First-principles data

orthorhombic Fe3Co intermetallic [#65], +0.75% uniaxial strain along [001]; MEAM (force field); volume 12 Å³/atom
In2PO5 [P-1]; MACE-MPA-0+D3(BJ) (machine-learned potential); volume 13 Å³/atom; vs measured: volume = 12.28 Å³/atom (diffraction)
tetragonal barium zirconium tantalum oxide Ba2ZrTaO6 [#123]; MACE-MPA-0 (machine-learned potential); volume 15 Å³/atom
hexagonal Cs2Zn3N2Se [#191]; DFT (PBE); volume 31 Å³/atom
CrVS4 [P-6m2], -1.5% biaxial strain in the (0001) plane; DFT-LDA; volume 15 Å³/atom
RuPtAgAl [P4/nmm]; PET-OMat-S (machine-learned potential); volume 15 Å³/atom
monoclinic iridium platinum nickel silicide IrPt2NiSi4 [#6], at 4 GPa; MACE-MPA-0 (machine-learned potential); volume 14 Å³/atom
NaLiTa2O6 [R3], -1.5% uniaxial strain along [1-100]; DFT (PBEsol); volume 11 Å³/atom
cubic KNbO3, -0.75% biaxial strain in the (110) plane; DFT (PBE); volume 13 Å³/atom; vs measured: unstrained KNbO3 (P4mm): volume = 12.98 Å³/atom (diffraction)
trigonal W3NbSe6Te2 [#156]; PBE+D3(BJ); volume 21 Å³/atom
rhombohedral sodium bismuth selenide NaBiSe2 [#166]; PBE+D3(BJ); volume 26 Å³/atom
rhombohedral magnesium titanium oxide MgTi4O8 [#166]; rSCAN; volume 11 Å³/atom